Simulation summary

chalcopyrite MgSiP2 (I-42d) by r2SCAN+rVV10 -> computed band-gap energy 1.54 eV; vs experimental value: band gap = 2.03 eV (chalcopyrite, 298 K, pseudodirect, E perpendicular to c, photoconductivity)
NpLaCs₂O₆ (Fm3̄m) by DFT-r2SCAN -> computed band-gap energy 1.26 eV
TiMgLi₂O₄ (Pmn2₁) by DFT-HSE06 -> computed band-gap energy 6.74 eV
pyrochlore Lu₂Ge₂O₇ by DD-r2SCANH with spin-orbit coupling -> computed band-gap energy 6.47 eV
Hg₃AsO₄I (P2₁/m) by HSE06+D3 -> computed band-gap energy 2.64 eV
AgCs₂SbF₆ (Fm3̄m) by DFT-HSE06 -> computed band-gap energy 3.72 eV
HfMnN₂ (I4₁/amd) by DFT-r2SCAN -> computed band-gap energy 0.00 eV
ordered Hf₀.₅Ti₀.₅O₂ (P2/c) by DFT-HSE06 -> computed band-gap energy 4.94 eV; vs experimental value: Hf0.5Ti0.5O2 (orthorhombic, Pbcn): optical gap = 3.42 eV (nanostructure, nanocrystalline sputtered film, allowed indirect transition, optical transmission)
PbGeO₄ (Cmmm) by DFT-HSE06 -> computed band-gap energy 1.03 eV
Na₂S (P6₃/mmc), start: r²SCAN by GW (G₀W₀@r2SCAN) -> computed band-gap energy 3.87 eV
NbCeN₃ (P2₁/m) by DFT-HSE06 -> computed band-gap energy 2.10 eV
Ga2SO2F4(SO4)2 (Cm) by r2SCAN+rVV10 -> computed band-gap energy 5.00 eV
PdBi (R3m) by DFT-r2SCAN -> computed band-gap energy 0.00 eV; vs experimental value: PdBi (orthorhombic, Cmc21): band gap = 0 eV (a metal, no gap)
Ca₂BiO₆As (Cmcm) by DFT-r2SCAN -> computed band-gap energy 3.79 eV
Ac₃Rb₂AsS₄ (R3̄m) by DFT-HSE06 -> computed band-gap energy 1.91 eV
SnTl₂Sb₂Te₆ (P3̄) by DFT-HSE06 -> computed band-gap energy 0.36 eV
RbErO2 (R-3m) by DFT-HSE06 (remark: 4f levels left out) -> computed band-gap energy 5.14 eV
Li₃PO₄ (I4̄2m) by r2SCAN0 -> computed band-gap energy 9.29 eV; vs experimental value: Li3PO4 (Pnma): optical gap = 8.37 eV (single crystal, 78 K, optical absorption edge at K = 100 cm-1)
FeCs₃F₅ (C2/c) by r2SCAN+U -> computed band-gap energy 3.89 eV
UK₂S₄ (I4/mmm) by DFT-HSE06 -> computed band-gap energy 1.31 eV
ZnSeO₃ (Pnma) by DFT-HSE06 -> computed band-gap energy 5.18 eV
V₂PbO₆ (Cc), no spin by DFT-r2SCAN -> computed band-gap energy 2.54 eV; vs experimental value: V2PbO6 (Pnma): band gap = 2.6 eV
Al₂MgS₄ (Pmn2₁) by DFT-HSE06 -> computed band-gap energy 4.24 eV; vs experimental value: Al2MgS4 (Pnma): band gap = 4.33 eV (single crystal, 13 K, optical absorption)
BeNaP (P6̄m2) by DFT-r2SCAN -> computed band-gap energy 1.05 eV